Simulation summary

Crystal & Symmetry & System & measured & Theory & Remark & Result \\
\hline
orthorhombic ZnGeO$_{3}$ & Amm2, #38 & ε = +2.4% along [010], all other strain components zero & - & DFT-r2SCAN & - & static dielectric constant 6.7 \\
cubic Cs$_{2}$KMoI$_{6}$ & Fm$\bar{3}$m, #225 & - & - & DFT-r2SCAN & - & formation energy -1.35 eV per atom \\
tetragonal MgHgZn$_{2}$Te$_{4}$ & P$\bar{4}$m2, #115 & - & - & HISS & - & volume 31.2 Å³ per atom \\
W8Al3B & P422 & - & - & MS1 & - & formation energy 0.16 eV per atom \\
tetragonal HfVAl$_{2}$ & P4/mmm, #123 & - & - & DFT-HSE06 & - & lowest optical phonon at the zone centre (negative if imaginary) 106.5 cm⁻¹ \\
trigonal TiPtS$_{2}$Se$_{2}$ & P$\bar{3}$m1, #164 & at p = 6 GPa & - & r2SCAN+D3(BJ) & without LO-TO splitting & highest zone-center phonon 364 cm⁻¹ \\
tetragonal KTaN$_{2}$ & I$\bar{4}$2d, #122 & - & KTaN2 (Pbca): band gap = 2.5 eV (powder, diffuse reflectance) & DFT (LDA) & - & calculated band gap 2.49 eV \\
Sc2InAlN4 & R3m & - & - & r2SCAN+rVV10 & - & formation energy -1.43 eV per atom \\